Calculated properties

| compound | space group | functional | result | experiment |
|---|---|---|---|---|
| Ba2BiF | No. 63 | r2SCAN+rVV10 | theoretical least direct gap 0.81 eV | - |
| Ba2AuAsF2 | P63/mmc | HSE06 | theoretical least direct gap 0.08 eV; density 6.76 g/cm³; energy above competing phases 52 meV/atom | - |
| CrVO3(OH) | Pm | r2SCAN+U+rVV10 | theoretical least direct gap 0.92 eV | - |
| Al2HgTe4 | No. 12 | HSE06 | theoretical least direct gap 2.01 eV | - |
| RaAc2AgO5 | P4/mbm | r2SCAN | theoretical least direct gap 1.85 eV | - |
| copper aluminium diselenide | No. 112 | HSE06 | theoretical least direct gap 2.07 eV | CuAlSe2 (I-42d): band gap 2.67 eV (295 K) |
| K3NbO6 | No. 44 | HSE06 | theoretical least direct gap 4.88 eV | - |
| MgAgSb | I-4c2 | r2SCAN | theoretical least direct gap 0.65 eV | - |
| LaInSe2 | Fm-3m | HSEsol | theoretical least direct gap 1.04 eV; density 6.82 g/cm³; energy above competing phases 235 meV/atom | - |
| Ba2CuO6U | No. 139 | r2SCAN+U | theoretical least direct gap 1.43 eV | - |
| radium azide | No. 11 | HSE06 | theoretical least direct gap 5.22 eV | - |
| defect chalcopyrite ZnGa2S4 | I-4 | r2SCANh | theoretical least direct gap 3.59 eV; density 3.78 g/cm³; energy above competing phases -31 meV/atom | density 3.8 g/cm³ (defect chalcopyrite, structure assignment uncertain) |
| vaterite-type yttrium borate | No. 15 | HSE06 | theoretical least direct gap 7.22 eV; density 4.53 g/cm³; energy above competing phases -94 meV/atom | - |
| scandium oxychloride | No. 59 | r2SCAN+rVV10 | theoretical least direct gap 4.78 eV | - |
| F6Na2Th | No. 189 | HSE06 | theoretical least direct gap 9.10 eV; density 5.43 g/cm³; energy above competing phases -23 meV/atom | - |
| bromine nitrate | No. 11 | HSE06 | theoretical least direct gap 4.12 eV | - |
| silver gallium telluride | No. 33 | HSE06 | theoretical least direct gap 1.29 eV | AgGaTe2 (chalcopyrite, I-42d): band gap 1.32 eV (300 K) |
| LiMnFeO3 | Cc | r2SCAN+U | theoretical least direct gap 1.98 eV | - |
| rock-salt RbF | Fm-3m | HSE06 | theoretical least direct gap 7.78 eV | band gap 10.4 eV |
| α-manganese(II) sulfide | No. 225 | HSE06 | theoretical least direct gap 3.53 eV; density 4.10 g/cm³ | density 3990 kg/m³ (298 K) |
| Pt2S6Sn | No. 162 | HSE06+D3 | theoretical least direct gap 1.77 eV; density 6.63 g/cm³ | - |
| chalcopyrite silver aluminium sulfide | - | r2SCAN | theoretical least direct gap 2.53 eV | band gap 3.19 eV (the energy of the direct band-edge exciton, at 300 K, by thermoreflectance spectroscopy, on a single crystal) |
| AlBa2O6Sb | No. 225 | HSE06 | theoretical least direct gap 3.27 eV | - |
| hexagonal GaInO3 | - | HSE06 | theoretical least direct gap 3.51 eV | GaInO3 (β-Ga2O3 type, C2/m): band gap 3.3 eV (approximate) |